DFT results

According to HSE06, triclinic Ba6Ni2SiO7 (P1) (middle pair) has a calculated widest band gap in the vicinity of the Fermi level of 1.111 eV, a calculated E_gap (HOMO-LUMO) of 1.111 eV, a total spin moment per cell of 6 μB and a largest local magnetic moment (spin contribution) of 1.552 μB.
According to HSE06+D3(BJ), a gallium substitutional on antimony (Ga(Sb)) in rhombohedral Sb2Se2Te (R-3m) (1 in 26) has a calculated widest band gap in the vicinity of the Fermi level of 0.685 eV and a calculated E_gap (HOMO-LUMO) of 0.685 eV.
At the HSE06 level, an arsenic substitutional on oxygen (As(O)) (4-fold site) in hexagonal Y2O3 (P-3m1) (3.7% As) shows a calculated widest band gap in the vicinity of the Fermi level of 3.191 eV, a calculated E_gap (HOMO-LUMO) of 0.458 eV, a total spin moment per cell of 1 μB and a largest local magnetic moment (spin contribution) of 0.339 μB. As measured, undoped Y2O3 (Ia-3) has a band gap of 5.6 eV (approximate).
At the HSE06 level, neutral tellurium on the selenium site (Te(Se)) (site 2 of 4) in a sheet of Hf2PtSe4Te2 (27-atom cell) shows a calculated widest band gap in the vicinity of the Fermi level of 0.762 eV and a calculated E_gap (HOMO-LUMO) of 0.762 eV.
At the TM level, an iodine substitutional on selenium (I(Se)) (next to 2 Ac, 3 Rb and 1 Y) in monoclinic Rb2AcYSe4 (P2/m) (1 in 16) shows a calculated widest band gap in the vicinity of the Fermi level of 2.198 eV and a calculated E_gap (HOMO-LUMO) of 0.000 eV.
At the r²SCAN+D3(BJ)-ATM level, a sulfur substitutional on oxygen (S(O)) (site 3 of 4) in γ-Y2Si2O7 (7.14% S) shows a calculated widest band gap in the vicinity of the Fermi level of 5.066 eV and a calculated E_gap (HOMO-LUMO) of 5.066 eV.
At the HSE06 level, the neutral tellurium vacancy (V(Te)) in tetragonal MgCd3Te4 (I-42m) (32-atom cell) shows a calculated widest band gap in the vicinity of the Fermi level of 1.572 eV and a calculated E_gap (HOMO-LUMO) of 1.572 eV.
At the HSE06 level, a chromium substitutional on silver (Cr(Ag)) in chalcopyrite AgAlTe2 (1 in 8) shows a calculated widest band gap in the vicinity of the Fermi level of 1.510 eV, a calculated E_gap (HOMO-LUMO) of 1.510 eV, a total spin moment per cell of 5 μB and a largest local magnetic moment (spin contribution) of 4.332 μB. Experimentally, undoped AgAlTe2 (chalcopyrite, I-42d) has a band gap of 2.2 eV.
At the PBEsol level, a lead substitutional on aluminum (Pb(Al)) in cubic Cs2LiAlCl6 (Fm-3m) (1 in 4) shows a calculated widest band gap in the vicinity of the Fermi level of 3.802 eV and a calculated E_gap (HOMO-LUMO) of 0.048 eV.
At the optB88-vdW level, P substituting for Te in skippenite (Bi2Se2Te) (R-3m) (1 in 7) shows a calculated widest band gap in the vicinity of the Fermi level of 0.727 eV and a calculated E_gap (HOMO-LUMO) of 0.000 eV. Experimentally, undoped Bi2Se2Te (alloy, R-3m) has a band gap of 0.25 eV (ARPES at 10-80 K).
At the HSE06 level, a selenium substitutional on tellurium (Se(Te)) (site 2 of 4) in monoclinic Cd3Hg3S2Te4 (Pm) (1 in 8) shows a calculated widest band gap in the vicinity of the Fermi level of 0.334 eV and a calculated E_gap (HOMO-LUMO) of 0.334 eV.
At the HISS level, a tellurium substitutional on molybdenum (Te(Mo)) in wolframite-type NiMoO4 (P2/c) (1 in 4) (remark: not the ground state) shows a calculated widest band gap in the vicinity of the Fermi level of 3.506 eV, a calculated E_gap (HOMO-LUMO) of 3.506 eV, a total spin moment per cell of 8 μB and a largest local magnetic moment (spin contribution) of 1.768 μB. In experiments on undoped NiMoO4 (P2/c), the band gap is 1.7 eV (polycrystal, 295 K, optical reflectance edge).
According to HSE06, hexagonal InGaO3 has a calculated widest band gap in the vicinity of the Fermi level of 3.309 eV and a calculated E_gap (HOMO-LUMO) of 3.309 eV. Experimentally, InGaO3 (β-Ga2O3 type, C2/m) has a band gap of 3.3 eV (approximate).
At the PBEsol level, neutral hydrogen at an interstitial site (H(i)) in monoclinic Ba4Bi2O (P21/m) (28-atom cell) shows a calculated widest band gap in the vicinity of the Fermi level of 0.745 eV and a calculated E_gap (HOMO-LUMO) of 0.000 eV.
According to HSE06, Te substituting for Cl (site 1 of 3) in WCl4 (C2/m) (1 in 24) (remark: doubtful) has a calculated widest band gap in the vicinity of the Fermi level of 0.943 eV.
According to HSE06+D3(BJ), a neutral Se interstitial in Zr2Pt3S5Se5 (P3m1) (45-atom cell) has a calculated widest band gap in the vicinity of the Fermi level of 0.473 eV and a calculated E_gap (HOMO-LUMO) of 0.473 eV.
According to r2SCAN, Bi substituting for Ti in a sheet of TiS2 (1 in 12) has a calculated widest band gap in the vicinity of the Fermi level of 0.568 eV and a calculated E_gap (HOMO-LUMO) of 0.000 eV.
According to HSEsol, a calcium substitutional on magnesium (Ca(Mg)) in tetragonal Mg2AgAlS4 (I-42m) (1 in 16) has a calculated widest band gap in the vicinity of the Fermi level of 3.477 eV and a calculated E_gap (HOMO-LUMO) of 3.477 eV.
According to r²SCAN+D4, tetragonal Li2MgCdBi2 (P-4m2) has a calculated widest band gap in the vicinity of the Fermi level of 0.264 eV and a calculated E_gap (HOMO-LUMO) of 0.264 eV.
According to HSE06, a chlorine substitutional on oxygen (Cl(O)) (site 1 of 2) in tetragonal Rb4RhO5 (I4) (1 in 15) (remark: doubtful) has a calculated widest band gap in the vicinity of the Fermi level of 0.597 eV.
According to HSE06, a niobium substitutional on silicon (Nb(Si)) in orthorhombic CuSiO3 (Pmma) (12.5% Nb) (remark: not the ground state) has a calculated widest band gap in the vicinity of the Fermi level of 3.034 eV, a total spin moment per cell of 7 μB, a largest local magnetic moment (spin contribution) of 0.742 μB and a calculated E_gap (HOMO-LUMO) of 0.033 eV. In experiments on undoped CuSiO3 (dehydrated dioptase, R-3), the band gap is 3.52 eV (powder, 300 K, UV-VIS reflectance).
According to GW (G0W0@PBE), a ruthenium substitutional on zinc (Ru(Zn)) in LN-type ZnTiO3 (1 in 8) has a calculated widest band gap in the vicinity of the Fermi level of 2.777 eV and a calculated E_gap (HOMO-LUMO) of 2.777 eV. As measured, undoped ZnTiO3 (R-3) has a band gap of 3.1 eV.
At the LDA level, a cadmium substitutional on magnesium (Cd(Mg)) in LiNbO3-type MgTiO3 (R3c) (1 in 8) shows a calculated widest band gap in the vicinity of the Fermi level of 3.208 eV and a calculated E_gap (HOMO-LUMO) of 3.208 eV. Measurements on undoped MgTiO3 (R-3) find a band gap of 3.7 eV (298 K).
At the GW (G0W0@HSE06) level, a silicon substitutional on germanium (Si(Ge)) in chalcopyrite ZnGeAs2 (1 in 10) shows a calculated widest band gap in the vicinity of the Fermi level of 1.342 eV and a calculated E_gap (HOMO-LUMO) of 1.342 eV. As measured, undoped ZnGeAs2 (chalcopyrite, I-42d) has a band gap of 1.15 eV (300 K).